Calculated properties

TiLa2MgO6 (space group C2/m), ε_[001] = -1.2%, uniaxial / r2SCAN / V/N 12.1 Å3/atom [observed: unstrained TiLa2MgO6 (P21/c): volume 12.10 Å³/atom (diffraction)]
ZrMoS4 (space group Pmmn), +1.2% uniaxial strain along [100] / HSE06+D3(BJ) / ΔE vs. the undeformed cell 1.510 meV per atom / uniaxial tensile stress (negative in compression) 2.047 GPa
MgGeSe2 (space group R-3m) / PET-OMat-S (machine-learned potential) / formation energy -0.69 eV/atom
MnCoScGe2 (space group F222) / r2SCAN / a-axis length 5.394 angstrom / unit-cell parameter b 5.393 angstrom / unit-cell parameter c 10.62 angstrom / density 6.539 g/cc / average nearest-neighbor distance ⟨d_NN⟩ 2.508 angstrom / mean interatomic distance between manganese and its 4 nearest neighbouring atoms 2.397 angstrom
SnHgS2 (space group R3m) / WC (remark: doubtful: it includes the strain energy of another functional's geometry) / formation energy -0.25 eV/atom
CdAuAgSiS4 (space group I-4) / HISS (remark: doubtful: the cell and its end members may not have kept one structure) / formation energy referenced to the I-42m phases of Ag2CdSiS4 and Au2CdSiS4 -0.683 meV per atom
WTi3C3N (space group R3m) / rMS-RPBEl / average DOS within approximately ±0.2 eV of the Fermi level 0.338 states/eV per atom
PbSiGe2 (space group C2/m), in the unit cell of SnSiGe2 / PBEsol / frequency of the lowest Γ-point optical mode (negative values denote imaginary frequencies) 23.21 1/cm
AlTe (space group R-3m) / r2SCAN+D3(BJ) / a-axis length 4.091 angstrom / unit-cell parameter c 25.93 angstrom / density 4.097 g/cc / average nearest-neighbor distance ⟨d_NN⟩ 2.608 angstrom
AlNiRuNb (space group I-4m2) / HSE03+SOC / average DOS within approximately ±0.2 eV of the Fermi level 0.201 states/eV per atom / mean Fermi velocity ⟨v_F⟩ 2.640 10⁵ m/s
V5RuGe2 (space group P-4m2) / PBEsol (remark: without LO-TO splitting) / ω_max(Γ) 318 1/cm
RbBaCO3F (space group P-6m2) / PBEsol / formation energy -2.46 eV/atom